First-principles data

orthorhombic SnSi3 (Pmmn, No. 59), ε_biax = -2.25% in the (010) plane, all other strains zero; DFT-LDA; strain energy per atom 14.71 meV/atom; average in-plane stress (σxx + σyy)/2 (tensile > 0) -4.699 GPa
chalcopyrite magnesium silicon arsenide (I-42d, No. 122), ε_biax = +3% in the (001) plane, all other strains zero; v2-sregTM; calculated bandgap 1.3 eV; vs measured: unstrained MgSiAs2 (I-42d): band gap = 1.83 eV
SrZrPb2O7 (C2); DFT (PBEsol); volume per atom 14 Å³ per atom
tetragonal CGe2Pb5 (I-42m, No. 121); PET-MAD-S 1.6 (machine-learned potential); volume per atom 30 Å³ per atom
hexagonal MoTaAlC (P63mc, No. 186); PBEsol+DMFT; calculated bandgap 0.0 eV
orthorhombic LuRhPtAu (Pmmm, No. 47); r2SCAN meta-GGA; volume per atom 17 Å³ per atom
tetragonal Pt4SeS3 (I-42m, No. 121); r2SCAN meta-GGA; volume per atom 19 Å³ per atom
tetragonal tungsten(VI) oxide (P4/ncc, No. 130), +2% isotropic strain within the (001) plane; MACE-MPA-0 (machine-learned potential); volume per atom 15 Å³ per atom; vs measured: unstrained WO3 (P4/ncc): volume = 13.74 Å³/atom (diffraction)
triclinic MgZnSeS (P1, No. 1), -2.4% isotropic strain within the (001) plane; DFT-LDA; volume per atom 21 Å³ per atom
orthorhombic Ta2VN3 (Amm2, No. 38); DFT (PBEsol); D(E) averaged from about 0.2 eV below to about 0.2 eV above EF 0.113 states/eV per atom; G_Hill 252.4 GPa; modulus of elasticity (Hill average) 611.0 GPa; ν (Hill average) 0.210; isotropic aggregate VP 7.369 km/s; polycrystalline shear wave velocity 4.464 km/s
rhombohedral In6AlP4As3 (R3m, No. 160); r²SCAN+rVV10; CBM effective mass 0.07 m_0
tetragonal Mo2RuIr5Al4 (I4/mmm, No. 139), uniaxially strained by +1.6% along [100]; PET-MAD-S 1.6 (machine-learned potential); volume per atom 14 Å³ per atom